Calculated properties

According to DFT-r2SCAN, a (001) slab of V4Ru5Zn (No. 123) has a γ_surf of 2.0 J/m².
At the the study of doping limits (r2SCAN+rVV10, against HSE06's band edges) level, Dy3CuSnSe7 (No. 173) shows an n-type Fermi-level pinning position below the conduction band edge of 0.557 eV.
According to DFT-r2SCAN, Mg3Bi2 (Ia-3) has a modulus of rigidity of 18 GPa and a modulus of elasticity in tension of 47 GPa. In experiments on Mg3Bi2 (P-3m1), the shear modulus is 13.4 GPa (resonant ultrasound spectroscopy) and the Young's modulus is 36 GPa (by resonant ultrasound spectroscopy).
According to DFT-r2SCAN, Dy2Cd3 (No. 63) has a ΔEf of -0.3 eV/atom.